[PBEsol] lanthanum strontium aluminate in I4mm, No. 107: calculated largest E_g near the Fermi energy = 3.058 eV, calculated E_LUMO − E_HOMO = 3.058 eV
[PBE] Mg1 Mo2 O10 P2 in P1, No. 1, neutral point defect v_P (site 1 of 2), simulation box of 30 atoms (remark: doubtful): largest atomic spin magnetic moment = 0.369 μ_B
[PBE+D3] B1 Mg1 Na1 O3 in C2/c, No. 15, point defect Si_B, on 1 of 6 sublattice sites (remark: doubtful: it includes the strain energy of another functional's geometry): ΔE_sub = 1.76 eV
[mBJ] Ge4SSe2Te in Pm, neutral Ge-on-Te antisite, 32-atom cell: calculated largest E_g near the Fermi energy = 0.421 eV, calculated E_LUMO − E_HOMO = 0.214 eV
[PBEsol] reidite (zirconium(IV) silicate), (001) surface, slab thickness = 7.8 Å: average nearest-neighbour interatomic distance = 1.741 Å, height difference between the highest and lowest nuclei in the film = 6.924 Å, shortest interatomic distance = 1.668 Å
[WC] gamma-lithium aluminium oxide (001) surface, slab thickness = 4.7 Å (remark: doubtful: it includes the strain energy of another functional's geometry): surface energy γ = 1.63 J/m2
[PBEsol+D3(BJ)] Mg1 O5 Zn4 in R3m, No. 160: calculated largest E_g near the Fermi energy = 1.103 eV, calculated E_LUMO − E_HOMO = 1.103 eV [measured: Mg0.2Zn0.8O (wurtzite, P63mc): band gap = 3.58 eV (film, 300 K, UV-Vis transmittance and reflectance)]
[RPBE] Cu1 Sc1 Te2 (11-20) surface in P3m1, No. 156, slab thickness = 6.4 Å: ionisation energy = 4.64 eV
[PBEsol] Pb2ZrTiO6 in Amm2, (010) surface, 8.0 Å film: surface energy γ = 0.76 J/m2
[rigid-ion Morse (force field)] θ-aluminum(III) oxide (100) surface, slab thickness = 5.8 Å: surface energy γ = 1.70 J/m2 [measured: Al2O3 (phase not stated): mean surface energy = 0.905 J/m² (face)]
[r2SCAN] TaNbP2 in Cm, W substituting for Nb (site 1 of 3), 1 in 9: density of states within about 0.4 eV of the Fermi energy = 0.206 states/eV per atom
[r2SCAN] Cr1 O12 Re1 W2 in I4/mmm, No. 139 (remark: doubtful: it includes the strain energy of another functional's geometry): E_mix (ref. WReO6 and WCrO6, both P4/mmm) = -27.93 meV atom⁻¹
[PBEsol] Ti3Al3Si2C4 in P3m1, neutral Si vacancy (site 2 of 2), 48-atom cell, from the pure elements: defect formation energy = 1.01 eV
[PBE] As1 Ga1 In2 P2 (100) surface in Imm2, No. 44, slab thickness = 8.3 Å: calculated direct band gap = 1.232 eV
[SevenNet-l3i5 (machine-learned potential)] hexagonal close-packed strontium (10-10) surface, slab thickness = 7.2 Å: surface energy γ = 0.10 J/m2
[PBE] B1 zinc monoxide (110) surface, slab thickness = 6.1 Å: electron affinity χ = 5.18 eV [measured: ZnO (hexagonal, P63mc): electron affinity = 4.57 eV]